In experiments on GeO2 (P42/mnm) at ambient pressure, the volume is 9.26 Å³/atom (diffraction). When argutite (germanium(IV) oxide) (under an applied pressure of 3 GPa) is calculated with rigid-ion Morse (force field), the mean atomic volume is 9.3 Å^3/atom.

When YAg₂Sn (Fm3̄m) is calculated with optB88-vdW, the mean atomic volume is 22.1 Å^3/atom.

Experiment gives NiSb (P63/mmc) at ambient pressure a volume of 17.28 Å³/atom (diffraction). When breithauptite (NiSb) (P63/mmc) (at 5 GPa) is calculated with PET-OMat-S (machine-learned potential), the mean atomic volume is 16.8 Å^3/atom.

Experimentally, Co2P (Pnma) has a volume of 10.92 Å³/atom (diffraction). When Co2P (Fm-3m) is calculated with PBEsol, the mean atomic volume is 11.0 Å^3/atom.

Measurements on Ca2N (R-3m) find a volume of 24.02 Å³/atom (298 K, diffraction). When calcium subnitride (R3̄m) is calculated with revPBE, the mean atomic volume is 24.3 Å^3/atom.

When Ti₂TaAl₅ (P4/mmm) is calculated with r²SCAN, the mean atomic volume is 15.9 Å^3/atom.

In experiments on Ba2ZnWO6 (Fm-3m) at ambient pressure, the volume is 13.37 Å³/atom (diffraction). We ran PET-OMat-S (machine-learned potential) on barium zinc tungstate (Fm3̄m) (under an applied pressure of 4 GPa) and found that its mean atomic volume is 13.6 Å^3/atom.

We ran PET-OMAD-S (machine-learned potential) on CdHgSSe (P3m1) and found that its mean atomic volume is 26.7 Å^3/atom.

When RuCuNb2 (P4/mmm) is calculated with r2SCAN+SOC, the mean atomic volume is 15.6 Å^3/atom.

We ran PBE+D3(BJ) on AlBAs2 (R3m) (at 10 GPa) and found that its mean atomic volume is 16.5 Å^3/atom.

As measured, unstrained CdSe (P63mc) has a volume of 28.05 Å³/atom (diffraction). When zinc-blende cadmium(II) selenide (F4̄3m) ((001) in-plane biaxial strain of -1%) is calculated with PBEsol, the mean atomic volume is 28.0 Å^3/atom.

Experimentally, unstrained SnO2 (P42/mnm) has a volume of 11.91 Å³/atom (diffraction). We ran MACE-MPA-0+D3(BJ) (machine-learned potential) on cassiterite (tin(IV) oxide) ((001) in-plane biaxial strain of -3%) and found that its mean atomic volume is 11.9 Å^3/atom.